DFT results

[derived from HSE06, and from the study of doping limits (r²SCAN+rVV10, against HSE06's band edges)] Sr12Tl6NaCsO16 (space group P3m1, #156): energy span from the hole-doping limit to the electron-doping limit = 0.76 eV
[r2SCAN] Pb2ZrO4 (space group P42/mbc): self-trapping energy of the hole polaron = 0.22 eV, STH level depth = 0.96 eV
[learned potential, on a structure that it relaxed and DFT didn't] Al2CuIr(110) surface (space group Fm-3m, #225): CO adsorption energy from a machine learning potential (structure relaxed with that potential, not DFT) = -1.22 eV
[r²SCAN+rVV10] Ir2SrAs2(001) surface (space group I4/mmm, #139), another cut: surface energy σ = 0.84 J m⁻²
[r2SCAN] Zr2GaAsSeS (space group P-4m2, #115): magnetic moment per atom = 0.00 μ_B/atom
[r2SCAN] Bi6Rh2Ni(102) surface (space group Pnnm, #58), no spin: work function Φ = 4.35 eV
[r2SCAN] ZrMg2PbO6 (space group R-3, #148): bulk modulus = 147 GPa
[HSE06] KSrYB2O6 (space group R3m, #160): V/N = 13.2 Å^3/atom
[r2SCAN] HgTa14Te2Se2 (space group P-4m2, #115): V/N = 22.0 Å^3/atom
[r²SCAN+rVV10] ZnSeO4 (space group Pnma, #62): ρ_calc = 4.72 g/cm³, formation energy ΔEcp relative to the most competing phases = -42 meV per atom, E_coh = 3.71 eV per atom
[HSE06, on the structure from r²SCAN] 2H-SiC: ion-clamped dielectric constant from the HSE06 hybrid functional = 6.44 [measured: electronic permittivity = 6.84 (along c, long-wavelength limit of Cauchy fit to measured indices)]
[r²SCAN+rVV10] BaGe3 (space group P63/mmc), (20-21) surface: work function Φ = 3.14 eV
[r²SCAN+rVV10, against HSE06's band edges] ZnAl2GeAs4 (space group I-4), interstitial H: donor energy level below the bottom of the conduction band = 0.49 eV, acceptor transition level relative to the valence band maximum = 0.84 eV, distance of the deepest charge transition level from the closer band edge = 0.49 eV, H⁺ interstitial formation energy at the valence band edge = 1.04 eV
[r²SCAN+rVV10] PdF4 (space group Fdd2, #43): V/N = 12.0 Å^3/atom [measured: volume = 12.57 Å³/atom (diffraction)]
[r²SCAN with spin-orbit coupling] AlGaSb2 (space group I-42d, #122): valley splitting energy at the top of the valence band with the r2SCAN meta-GGA = 0.000 meV
[r2SCAN] AlIn3Sb2As2 (space group C2, #5): electronic part of the relative permittivity at the r²SCAN level = 12.40
[PBEsol] CuNaO2 (space group C2/m, #12): bulk modulus = 69 GPa
[HSE06] Zn3I2O9 (space group R3, #146): calculated lowest direct bandgap = 3.01 eV, calculated fundamental gap including spin–orbit effects = 2.92 eV
[HSE06] MoBi31As16S32 (space group Pm, #6): calculated bandgap = 0.69 eV
[r2SCAN] Sn5Ni6 (space group C2/c, #15): ρ_calc = 8.90 g/cm³, formation energy ΔEcp relative to the most competing phases = -14 meV per atom, E_coh = 4.25 eV per atom, DOS at the Fermi level = 0.51 per eV per atom
[HSE06] Sn3Zn3Sb6O16 (space group Pccm, #49): calculated bandgap = 2.39 eV
[r2SCAN] PtTiCl6 (space group I4122), (112) surface (remark: on (112), next to Pt): E_ads(dissociated H2, adjacent fragments, r2SCAN) = -1.53 eV
[r2SCAN] Os2MnTi (space group Fm-3m, #225): V/N = 14.1 Å^3/atom
[r2SCAN] InPtZr (space group P-62c, #190): calculated bandgap = 0.00 eV
[a hydrogen-like model (on r²SCAN's band mass)] In2BaO4 (space group P21/c, #14), Na_i center (remark: a hydrogen-like estimate): donor energy level below the bottom of the conduction band = 0.01 eV, distance of the deepest charge transition level from the closer band edge = 0.01 eV
[r²SCAN+rVV10] TaNS (space group P213, #198): shear modulus μ = 78 GPa, E-modulus = 206 GPa
[r2SCAN] BaAl2SiO6 (space group R32): ρ_calc = 3.45 g/cm³, formation energy ΔEcp relative to the most competing phases = 51 meV per atom, E_coh = 6.33 eV per atom
[r²SCAN+rVV10] Ge (space group P2/m, #10): shear modulus μ = 43 GPa, E-modulus = 107 GPa [measured: Ge (Fd-3m): shear modulus = 52 GPa (300 K, sqrt(C44(C11-C12)/2) from single-crystal constants); Ge (cubic, Fd-3m): Young's modulus = 130.3 GPa (298 K)]
[r2SCAN] Tl2Si2Se5(221) surface (space group Cmcm, #63) (remark: perhaps lowered by a distortion): surface energy σ = 0.14 J m⁻²
[r2SCAN] SnLa2O (space group Cmcm, #63): ρ_calc = 6.18 g/cm³, formation energy ΔEcp relative to the most competing phases = 16 meV per atom, E_coh = 5.56 eV per atom, DOS at the Fermi level = 0.09 per eV per atom
[r²SCAN+U] Mn3Ra2Rb2TeO12 (space group P-3m1, #164): E_form = -2.07 eV per atom
[r²SCAN+rVV10] Rb7LiHf22Te48 (space group P1), interstitial Cu: relaxation volume Ω_rel of an interstitial copper atom = -0.9 Å³